First-principles data

According to SevenNet-0 (machine-learned potential), Sc substituting for Hf in HfSnO4 (I-4m2) (1 in 5) has a ΔE_sub of 2.2 eV.
At the revTPSS level, a neutral Ge-on-Nb antisite defect (Ge(Nb)) in Nb2Mn3Ge (R-3m) (24 atoms/cell) shows an electronic density of states near the Fermi level (within about 0.4 eV) of 0.971 states/eV per atom, a degree of spin polarisation around E_F of 23.16 % and a maximum local spin moment of 1.791 μB.
According to r2SCAN+SOC, Ca2Pd3Sb (P63/mmc) has an electronic density of states near the Fermi level (within about 0.4 eV) of 0.476 states/eV per atom.
According to r2SCAN meta-GGA, a neutral N-site vacancy (V(N)) (next to 3 Al and 1 Ga) in GaAl6BN8 (F-43m) (32 atoms/cell) (remark: doubtful: the moment doesn't fit the electron count, so bands are partly filled on this k-mesh) has a total spin moment per cell of 0.888 μB and a maximum local spin moment of 0.120 μB.
According to r2SCAN meta-GGA, a neutral K-site vacancy (V(K)) (next to 2 F and 4 H) in K4H3F (Pm-3m) (32-atom cell, μ_i = μ_i(pure element)) has an E_f of 3.6 eV.
According to HSE06 hybrid DFT, a (10-10)-oriented Sc2Ni3Zn surface (P63/mmc) (d_slab = 4.3 Å) has a calculated band gap E_g of 0.0 eV.
According to PET-MAD-S 1.6 (machine-learned potential), As on the Ge site (As(Ge)) (next to 1 Ge, 3 Hf and 5 Mo) in Hf2Mo3Ge4 (P21/c) (1 in every 16 substituted) has a ΔE_sub of -0.1 eV.
At the PET-OMAD-S (machine-learned potential) level, a neutral Mg-site vacancy (V(Mg)) in MgZr2Rh (P4mm) (32-atom cell, μ_i = μ_i(pure element)) shows an E_f of 2.1 eV.
At the r2SCAN+D3(BJ) level, Pt3TiTeSe7 (Cm) shows a cell parameter a of 11.65 Å, a b of 7.386 Å, a c lattice constant of 8.444 Å, a density of 8.031 g/cm3, an average distance from each atom to its closest neighbor of 2.494 Å and a lattice parameter β (conventional cell) of 131.6 degrees.
At the r2SCAN+D3(BJ)-ATM level, Ag3As2O8 (P-1) shows an electronic density of states near the Fermi level (within about 0.4 eV) of 0.317 states/eV per atom.
According to HSE06 hybrid DFT, Cs2NaVCl6 (Fm-3m) has a maximum local spin moment of 1.911 μB.
According to rVV10, a 2D sheet of Ti2PS2 (R-3m) (3 layers thick) has an E_vac − E_F of 5.7 eV.
According to GGA-PBEsol, Ir on the Co site (Ir(Co)) (8-fold site) in Co4Ga3Ge (P4/mmm) (1 in every 16 substituted) has a ΔE_sub of 0.0 eV.
According to HSE06 hybrid DFT, Al on the Sn site (Al(Sn)) in In2SnTeO8 (Cmmm) (1 in every 4 substituted) (remark: doubtful: it includes the strain energy of another functional's geometry) has a ΔE_sub of -0.5 eV.
According to HSE06+D3, a 2D sheet of NbS3-I (1-layer-thick film) has an ionization energy of 5.4 eV.
At the r2SCAN meta-GGA level, Cl substituting for O (site 6 of 8) in Hf2WTiO8 (Pm) (1 in 16) shows a cell parameter a of 4.828 Å, a b of 3.193 Å, a c lattice constant of 9.616 Å, an average of the 3 shortest interatomic distances from the doping site of 2.415 Å and a volumetric strain based on volume per atom of 4.559 %.
According to HSE06 hybrid DFT, Ba3Ta4O12 (Im-3m) has an electronic density of states near the Fermi level (within about 0.4 eV) of 0.154 states/eV per atom, a G_H of 121.8 GPa, a Young's modulus E in the Hill approximation of 305.4 GPa, an elastic modulus C11 of 420.8 GPa, an elastic modulus C12 of 100.5 GPa and an elastic modulus C44 of 101.2 GPa.
According to r2SCAN+rVV10, Ba5Ta2Nb2O15 (P3m1) (remark: doubtful: it includes the strain energy of another functional's geometry) has an E_mix (ref. Ba5Ta4O15 and Ba5Nb4O15, both P-3m1) of -0.095 meV atom⁻¹.
At the HSE06 hybrid DFT level, H on the O site (H(O)) (site 1 of 2) in SiO2 (Ibam) (1 in every 36 substituted) shows a calculated maximum bandgap in the neighbourhood of the Fermi energy of 3.696 eV, a calculated energy gap between occupied and unoccupied states of 2.804 eV, a total spin moment per cell of 1 μB and a maximum local spin moment of 0.135 μB. Experiment gives undoped SiO2 (α-quartz, P3121) a band gap of 8.9 eV.
According to r2SCAN meta-GGA, ErGa (Cmcm) has an electronic density of states near the Fermi level (within about 0.2 eV) of 1.756 states/eV per atom, a mean Fermi velocity ⟨v_F⟩ of 1.238 10⁵ m/s, a degree of spin polarisation around E_F of -59.04 % and a maximum local spin moment of 3.009 μB. In the lab, it shows an ordered moment of 8.7 μB (for Er, 3 K, high-resolution neutron powder diffraction).
According to SCAN+rVV10, a (110)-oriented LaPt3Al2 surface (Cmcm) (d_slab = 19.0 Å) (remark: doubtful: it includes the strain energy of another functional's geometry) has an E_surf of 1.8 J/m^2.
At the GGA-PBEsol level, FeCo5Pd2 (P3m1) shows a calculated band gap E_g of 0.0 eV.
At the PET-MAD-S 1.6 (machine-learned potential) level, V5Al (Cmmm) shows a bulk modulus K of 153 GPa.
At the optB86b-vdW level, a neutral Sn-site vacancy (V(Sn)) (13-fold site) in AgSn5 (Fmmm) (supercell size: 24 atoms, chemical potential limit: Ag-rich) (remark: doubtful: it includes the strain energy of another functional's geometry) shows an E_f of 0.6 eV.